Computed values

orthorhombic Cs2Pb2H3Br3 (No. 25) was studied in HSE06@PBE, where its calculated VBM–CBM gap equals 1.6 eV.
Within DFT (PBE), rhombohedral Al4C3 (+2.4% uniaxial strain parallel to [1-100]) is found to have a calculated VBM–CBM gap of 1.1 eV. In experiments on unstrained Al4C3 (R-3m), the band gap is 2.3 eV (single crystal, optical absorption).
wurtzite GaAs was studied in optB88-vdW, where its calculated VBM–CBM gap equals 0.0 eV. When GaAs (phase not stated) is measured, the band gap is 1.43 eV (E0 gap).
BaTiO3 (Amm2) (-2.4% biaxial strain in the (001) plane, other dimensions held) was studied in GW (G0W0@PBE) (remark: doubtful: the step to a band edge, which was taken from another method's bands, may not hold here), where its calculated VBM–CBM gap equals 3.5 eV. When unstrained BaTiO3 (tetragonal, P4mm) is measured, the band gap is 3.26 eV (298 K).
monoclinic CrPtTe4 (No. 10) (pressurized to 8 GPa) was studied in HSE06 hybrid DFT, where its calculated VBM–CBM gap equals 0.0 eV.
Within rev-vdW-DF2, InGa2P3 (Imm2) is found to have a calculated VBM–CBM gap of 0.9 eV.
Within DFT (PBEsol), V2MnCoAs2 (R3m) is found to have a calculated VBM–CBM gap of 0.2 eV.
Within HSE06@PBE, monoclinic Ga2AlN3 (No. 8) (+1.5% uniaxial strain parallel to [100]) is found to have a calculated VBM–CBM gap of 3.8 eV. Measurements on Ga2AlN3 (alloy, P63mc) find a band gap of 4.09 eV (film, photoluminescence peak).
Within revPBE, rhombohedral NiO (No. 166) (-1.2% uniaxial strain parallel to [0001]) is found to have a calculated VBM–CBM gap of 1.0 eV. When unstrained NiO (R-3m) is measured, the band gap is 4.0 eV (powder, O K-edge x-ray emission and absorption).
Within HSE06@PBE, monoclinic WMo3S4Se4 (No. 6) ((001) in-plane biaxial strain of +2%) is found to have a calculated VBM–CBM gap of 1.0 eV.
Within DFT (PBE), tetragonal Hf2RuNi (No. 123) ((001) in-plane biaxial strain of -1%) is found to have a calculated VBM–CBM gap of 0.0 eV.
orthorhombic Ta2W2CN3 (No. 44) (+2.4% uniaxial strain parallel to [100]) was studied in WC, where its calculated VBM–CBM gap equals 0.0 eV.
Within DFT (PBEsol), Pb2P2S7 (C2) (-0.5% uniaxial strain along [001]) is found to have a calculated VBM–CBM gap of 1.6 eV.
Within HSE06@PBE, spinel Hf3N4 is found to have a calculated VBM–CBM gap of 2.0 eV. Experiment gives Hf3N4 (cubic Th3P4 type, I-43d) a band gap of 1.8 eV (nearly direct; spectroscopy combined with theory, soft X-ray spectroscopy).
Within PW91, Li2TaNbO6 (R-3) is found to have a calculated VBM–CBM gap of 2.8 eV.
orthorhombic PbZrO3 (No. 38) ((100) in-plane biaxial strain of +1.5%) was studied in DFT (PBEsol), where its calculated VBM–CBM gap equals 2.6 eV.
monoclinic Ag3In4Sn (No. 6) (uniaxial strain ∥ [001]: +2%, transverse dimensions constant) was studied in DFT (PBEsol), where its calculated VBM–CBM gap equals 0.0 eV.
KLaMg2O4 (P4/mmm) was studied in DFT-LDA, where its calculated VBM–CBM gap equals 1.1 eV.
tetragonal ZrO2 (-0.5% uniaxial strain parallel to [001]) was studied in HSE06@PBE, where its calculated VBM–CBM gap equals 6.0 eV. Experiment gives unstrained ZrO2 (tetragonal, P42/nmc) a band gap of 5.8 eV.
Within RPBE, tetragonal K2TaNbO6 (No. 123) is found to have a calculated VBM–CBM gap of 1.5 eV. Measurements on KTa0.5Nb0.5O3 (alloy) find a band gap of 3.6 eV.
hexagonal SrCuSb (No. 194) (+3% biaxial strain in (0001), no Poisson relaxation) was studied in vdW-DF2, where its calculated VBM–CBM gap equals 0.0 eV.
monoclinic Sc2InGaB2N6 (No. 5) was studied in r2SCAN meta-GGA, where its calculated VBM–CBM gap equals 2.1 eV.
Within r2SCAN+rVV10, 2H-CuInO2 (P63/mmc) (-3.6% biaxial strain in the (0001) plane) is found to have a calculated VBM–CBM gap of 0.7 eV.
monoclinic WMoO4 (No. 8) (pressurized to 1.5 GPa) was studied in PBE0@PBE, where its calculated VBM–CBM gap equals 2.2 eV.
Within rSCAN, cubic Ti (No. 225) is found to have a calculated VBM–CBM gap of 0.0 eV. Measurements on Ti (hexagonal) find a band gap of 0 eV (a metal, no gap).
Within DFT (PBE), rhombohedral Cd3Hg2Zn2Te7 (No. 160) (+2.25% biaxial strain in (0001), no Poisson relaxation) is found to have a calculated VBM–CBM gap of 0.0 eV.
Within HSE06@PBE, rhombohedral Ru4GeSi3 (No. 146) (+0.75% uniaxial strain parallel to [0001]) (remark: doubtful: the step to a band edge, which was taken from another method's bands, may not hold here) is found to have a calculated VBM–CBM gap of 0.3 eV.
CsSrClI2 (P4/mmm) was studied in DFT (PBE), where its calculated VBM–CBM gap equals 3.9 eV.
Within DFT (PBEsol), güggenite (MgCu2O3) ((001) in-plane biaxial strain of +3%) is found to have a calculated VBM–CBM gap of 0.0 eV. Experimentally, unstrained MgCu2O3 (Pmmn) has a band gap of 1.0 eV.
monoclinic Na2TaNbO6 (No. 5) was studied in HSE06@PBE, where its calculated VBM–CBM gap equals 5.9 eV.
Within B3LYP, tetragonal Ba2ZrTiO6 (No. 99) (in the Pb2ZrTiO6 lattice) is found to have a calculated VBM–CBM gap of 4.3 eV. In the lab, unstrained Ba2ZrTiO6 (alloy, Pm-3m) shows a band gap of 3.3 eV (diffuse reflectance).
Within HSE06@PBE, monoclinic NaCO2 (No. 14) (+0.5% uniaxial strain parallel to [010]) is found to have a calculated VBM–CBM gap of 5.2 eV.